Formula, Space group, Case, Method, Remark, Result, experiment
rock-salt HgTe, Fm-3m, started as rocksalt, PBE, -, density of states within about 0.2 eV of the Fermi level 0.620 states/eV per atom; mean Fermi velocity 7.466 10⁵ m/s; energy relative to the P3221 structure 91.40 meV/atom; shear modulus (Hill average) 17.42 GPa; Young's modulus (Hill average) 46.46 GPa; Poisson's ratio (Hill average) 0.334, "HgTe (F-43m): shear modulus = 14.7 GPa, Young's modulus = 39.4 GPa (290 K, Hill average from single-crystal stiffnesses), Poisson's ratio = 0.35 (290 K, Hill average from single-crystal stiffnesses)"
4H-silicon carbide, -, -0.8% (0001) biaxial strain, PBE, -, volume 10 Å³/atom, unstrained SiC (R3m): volume = 10.33 Å³/atom (diffraction)
TaNbO₅, No. 6, +1.5% (001) biaxial strain, PBEsol, -, "energy relative to the unstrained cell 8.592 meV/atom; mean in-plane stress, positive in tension 6.928 GPa", -
Th₂N₂Se, No. 139, -, SevenNet-0+D3(BJ) (machine-learned potential), -, lowest optical phonon at the zone centre (negative if imaginary) 55.40 cm⁻¹, -
TaSi₄C₅, No. 156, -, MACE-MPA-0 (machine-learned potential), without LO-TO splitting, highest zone-center phonon 819 cm-1, -
RbGaF₄, No. 119, -, revPBE, -, theoretical smallest direct gap 5.184 eV, -
2H-indium arsenide, -, -, PBEsol, -, volume 29 Å³/atom, InAs (F-43m): volume = 27.79 Å³/atom (diffraction)
MnZnSb2O7, C2, +1.6% uniaxial strain along [010], PBE, -, volume 15 Å³/atom, -
perovskite lanthanum scandate, -, -1% (001) biaxial strain, PBE, -, electron effective mass 1.18 m_e, -
GeMoO₅, No. 31, -, PBEsol, -, longest distance from Ge to its first shell of neighbours 2.167 Å, -
β-silicon nitride, -, "[0001] axis strained by -1.5%, remaining dimensions unchanged", PBEsol, -, mean distance to the nearest neighbour 1.733 Å; shortest distance from Si to its first shell of neighbours 1.732 Å; longest distance from Si to its first shell of neighbours 1.741 Å, -
Sr3CuFe2O6, P4/mmm, -, SevenNet-l3i5 (machine-learned potential), -, volume 14 Å³/atom, -
ZrTa₂WC₄, No. 65, -, WC, -, density of states within about 0.2 eV of the Fermi level 0.297 states/eV per atom, -
AgBiPCl, -, "two-dimensional crystal, biaxially strained in plane by +1%", r2SCAN, doubtful, ionization potential 4.1 eV, -
cubic LaAlO3, Pm-3m, +1% uniaxial strain along [110], GW (G0W0 from PBE), -, theoretical smallest direct gap 4.808 eV, "unstrained LaAlO3 (perovskite, R-3c): band gap = 5.6 eV"
MgHgZnTe₃, No. 156, -1.5% (0001) biaxial strain, PBE, -, lattice constant a 4.487 Å; lattice constant c 11.32 Å; density 5.661 g/cm³; mean distance to the nearest neighbour 2.752 Å; shortest distance from Mg to its first shell of neighbours 2.780 Å; longest distance from Mg to its first shell of neighbours 2.813 Å, -
Sn₃SiC₄, No. 215, "(001)-plane biaxial strain: +1%, cell clamped out of plane", HSE06@PBE, -, theoretical smallest direct gap 2.360 eV, -
Pb4SiGe3, Pm, -, PET-OMat-S (machine-learned potential), -, formation energy 0.3 eV/atom, -
WNi, P4/mmm, -, PBEsol, -, formation energy 0.1 eV/atom, -
CoCuAl₂, No. 123, -, PBE, -, lowest optical phonon at the zone centre (negative if imaginary) 147.5 cm⁻¹, -
GeZr₃O₈, No. 21, at the lattice parameters of HfZr₃O₈, HSEsol, -, theoretical smallest direct gap 4.770 eV, -
magnesium oxide, No. 216, -, r2SCAN, -, bulk modulus 130 GPa, "MgO (Fm-3m): bulk modulus = 163 GPa (300 K, adiabatic)"
CdNi₂P₂O₈, No. 70, -, PBE+U, -, volume 12 Å³/atom, -
CuTaS3, Pnma, -2% biaxial strain in the (001) plane, SevenNet-0 (machine-learned potential), -, volume 20 Å³/atom, unstrained CuTaS3 (Pnma): volume = 19.80 Å³/atom (diffraction)
MgZnO2, P3m1, +0.5% biaxial strain in the (0001) plane, LDA, -, lattice constant a 3.248 Å; lattice constant c 5.038 Å; density 4.391 g/cm³; mean distance to the nearest neighbour 1.955 Å; shortest distance from Zn to its first shell of neighbours 1.961 Å; longest distance from Zn to its first shell of neighbours 1.962 Å, -
SnSiC₂, No. 156, +2.4% (0001) biaxial strain, PBE, -, electron effective mass 0.39 m_e, -
SnGe, No. 186, "[112̄0] axis strained by +1.6%, remaining dimensions unchanged", PBE, -, "energy relative to the unstrained cell 2.071 meV/atom; uniaxial stress, positive in tension 1.380 GPa", -
barium iron tantalate, No. 123, under 12 GPa, PBEsol, -, lattice constant a 3.920 Å; lattice constant c 7.893 Å; density 8.315 g/cm³; mean distance to the nearest neighbour 2.095 Å; shortest distance from Ta to its first shell of neighbours 1.946 Å; longest distance from Ta to its first shell of neighbours 1.960 Å, -
rock-salt zinc oxide, -, -, rigid-ion Morse (force field), -, volume 9 Å³/atom, "ZnO (P63mc): volume = 11.90 Å³/atom (293 K, diffraction)"
LaY₃Pt₄Bi₄, No. 8, +2.4% (001) biaxial strain, PBEsol, doubtful: the gap is so narrow that the bands may be crossed or inverted, theoretical smallest direct gap 0.084 eV, -
manganese gallium nitride, No. 221, ferromagnetic order, PBE, -, volume 11 Å³/atom, Mn3GaN (Pm-3m): volume = 11.85 Å³/atom (diffraction)
SnSiO₄, No. 166, -, HSE06@PBE, -, theoretical band gap 3.5 eV, -